Calculated properties

| Crystal | Symmetry | System | Theory | Result | experiment |
|---|---|---|---|---|---|
| Ge3N8Si3 | #6 | - | GGA-PBEsol | lattice constant a 7.815 angstrom; b-axis length 2.995 angstrom; unit-cell parameter c 7.845 angstrom; density ρ 4.313 g/cc; mean nearest-neighbour distance 1.762 angstrom; lattice angle β of the conventional cell 119.7 deg | - |
| rock-salt YSe | Fm-3m | at 1.5 GPa | GGA-PBEsol | lattice constant a 5.660 angstrom; density ρ 6.149 g/cc; mean nearest-neighbour distance 2.830 angstrom; shortest Y–neighbor distance in the first coordination shell 2.830 angstrom; longest Y bond length in the first coordination shell 2.830 angstrom; ΔV/V -1.649 % | YSe (Fm-3m) at ambient pressure: a = 5.701 Å (powder X-ray diffraction) |
| Co3Ir | #25 | +1% isotropic strain within the (001) plane | GGA-PBE | lattice constant a 2.636 angstrom; b-axis length 4.165 angstrom; unit-cell parameter c 4.398 angstrom; density ρ 12.69 g/cc; mean nearest-neighbour distance 2.533 angstrom; shortest Co–neighbor distance in the first coordination shell 2.510 angstrom | - |
| Cs2LaO8Ta2 | #123 | - | GGA-PBE | lattice constant a 3.916 angstrom; unit-cell parameter c 15.40 angstrom; density ρ 6.289 g/cc; mean nearest-neighbour distance 2.314 angstrom | - |
| CHf4N4Ti | #160 | - | GGA-PBEsol | lattice constant a 3.165 angstrom; unit-cell parameter c 38.48 angstrom; density ρ 12.38 g/cc; mean nearest-neighbour distance 2.220 angstrom | - |
| As4Ga3In | #38 | +1.5% isotropic strain within the (001) plane | r2SCAN meta-GGA | lattice constant a 4.148 angstrom; b-axis length 8.300 angstrom; unit-cell parameter c 11.41 angstrom; density ρ 5.273 g/cc; mean nearest-neighbour distance 2.489 angstrom; shortest As–neighbor distance in the first coordination shell 2.452 angstrom | - |
| Al4CdO8Zn | #216 | - | GGA-PBE | lattice constant a 8.337 angstrom; density ρ 4.742 g/cc; mean nearest-neighbour distance 1.958 angstrom; shortest O–neighbor distance in the first coordination shell 1.925 angstrom; longest O bond length in the first coordination shell 2.097 angstrom | - |
| As3Cl3Cs4 | #8 | - | r2SCAN meta-GGA | lattice constant a 10.37 angstrom; b-axis length 9.024 angstrom; unit-cell parameter c 9.523 angstrom; density ρ 3.388 g/cc; mean nearest-neighbour distance 3.069 angstrom; lattice angle β of the conventional cell 108.3 deg | - |
| Al4NbSb4Sc2V | #21 | - | GGA-PBEsol | lattice constant a 9.114 angstrom; b-axis length 9.384 angstrom; unit-cell parameter c 5.321 angstrom; density ρ 6.048 g/cc; mean nearest-neighbour distance 2.776 angstrom | - |
| HfO5W | #31 | +1% isotropic strain within the (010) plane | DFT-LDA | lattice constant a 3.850 angstrom; b-axis length 3.852 angstrom; unit-cell parameter c 13.26 angstrom; density ρ 7.471 g/cc; mean nearest-neighbour distance 1.891 angstrom; shortest W–neighbor distance in the first coordination shell 1.781 angstrom | - |
| AsGaIn3Sb3 | #8 | uniaxial [100] strain of +0.75% | GGA-PBEsol | lattice constant a 14.85 angstrom; b-axis length 4.459 angstrom; unit-cell parameter c 7.734 angstrom; density ρ 5.629 g/cc; mean nearest-neighbour distance 2.653 angstrom; shortest In–neighbor distance in the first coordination shell 2.654 angstrom | - |
| AlAsBN | #187 | P = 1.5 GPa | PBE+D3(BJ) | lattice constant a 3.246 angstrom; unit-cell parameter c 6.264 angstrom; density ρ 3.682 g/cc; mean nearest-neighbour distance 1.874 angstrom; shortest As–neighbor distance in the first coordination shell 1.874 angstrom; longest As bond length in the first coordination shell 1.874 angstrom | - |
| nickel trialuminide | #166 | - | GGA-PBE | lattice constant a 2.855 angstrom; unit-cell parameter c 24.77 angstrom; density ρ 3.978 g/cc; mean nearest-neighbour distance 2.557 angstrom | NiAl3 (Pnma): density 3.957 g/cm³ (X-ray) |
| platinum(II) sulfide | #131 | -1% isotropic strain within the (001) plane | GGA-PBEsol | lattice constant a 3.439 angstrom; unit-cell parameter c 6.120 angstrom; density ρ 10.42 g/cc; mean nearest-neighbour distance 2.302 angstrom; shortest Pt–neighbor distance in the first coordination shell 2.302 angstrom; longest Pt bond length in the first coordination shell 2.302 angstrom | unstrained PtS (cooperite, P42/mmc): a = 3.47, c = 6.12 Å, density 10.254 g/cm³ (298 K, X-ray diffraction) |
| CdMg3S2Se2 | #156 | P = 8 GPa | GGA-PBE | lattice constant a 4.007 angstrom; unit-cell parameter c 13.02 angstrom; density ρ 3.739 g/cc; mean nearest-neighbour distance 2.429 angstrom; average Mg-site bond length (4 nearest neighbors) 2.429 angstrom | - |
| orthorhombic dimolybdenum carbide | - | +3% isotropic strain within the (001) plane | GGA-PBE | lattice constant a 4.881 angstrom; b-axis length 6.243 angstrom; unit-cell parameter c 5.098 angstrom; density ρ 8.718 g/cc; mean nearest-neighbour distance 2.090 angstrom; shortest Mo–neighbor distance in the first coordination shell 2.090 angstrom | Mo2C (Pbcn): a = 4.737, b = 6.032, c = 5.202 Å (powder XRD, on the paper's own axes); unstrained Mo2C (β, orthorhombic, Pbcn): density 9.18 g/cm³ |
| GeIn2O7Si | #8 | uniaxial [100] strain of +1.5% | GGA-PBEsol | lattice constant a 6.699 angstrom; b-axis length 8.728 angstrom; unit-cell parameter c 4.832 angstrom; density ρ 5.323 g/cc; mean nearest-neighbour distance 1.764 angstrom; shortest O–neighbor distance in the first coordination shell 1.618 angstrom | - |
| Dy2Ge6MnZn2 | #63 | - | GGA-PBE | lattice constant a 5.793 angstrom; b-axis length 24.70 angstrom; unit-cell parameter c 5.783 angstrom | - |
| SiSn | #8 | - | GGA-PBEsol | lattice constant a 22.00 angstrom; b-axis length 4.196 angstrom; unit-cell parameter c 7.370 angstrom; density ρ 4.558 g/cc; mean nearest-neighbour distance 2.505 angstrom; lattice angle β of the conventional cell 109.4 deg | - |
| C40 vanadium disilicide | #181 | - | GGA-PBEsol | lattice constant a 4.535 angstrom; unit-cell parameter c 6.340 angstrom; density ρ 4.726 g/cc; mean nearest-neighbour distance 2.479 angstrom; minimum distance from V to any other atom 2.493 angstrom | a = 4.573 Å (hexagonal), density 4.71 g/cm³ (CrSi2 type, X-ray) |
| Ag3Cu3Sn2 | #38 | - | GGA-PBE | lattice constant a 4.502 angstrom; b-axis length 11.80 angstrom; unit-cell parameter c 10.36 angstrom; density ρ 9.073 g/cc; mean nearest-neighbour distance 2.746 angstrom; shortest Sn–neighbor distance in the first coordination shell 2.759 angstrom | - |
| AlAs2Ga | #21 | -1.5% isotropic strain within the (010) plane | GGA-PBE | lattice constant a 5.663 angstrom; b-axis length 17.50 angstrom; unit-cell parameter c 5.665 angstrom; density ρ 4.376 g/cc; mean nearest-neighbour distance 2.473 angstrom; shortest As–neighbor distance in the first coordination shell 2.469 angstrom | - |
| TiV2NbO8 | C2/m | +2.4% biaxial strain in the (010) plane | GGA-PBE | lattice constant a 9.572 angstrom; b-axis length 5.846 angstrom; unit-cell parameter c 4.786 angstrom; density ρ 4.596 g/cc; mean nearest-neighbour distance 1.963 angstrom; shortest O–neighbor distance in the first coordination shell 1.953 angstrom | - |
| GeSi2Ta2Zr | #65 | P = 15 GPa | GGA-PBE | lattice constant a 3.605 angstrom; b-axis length 4.570 angstrom; unit-cell parameter c 11.33 angstrom; density ρ 10.36 g/cc; mean nearest-neighbour distance 2.581 angstrom | - |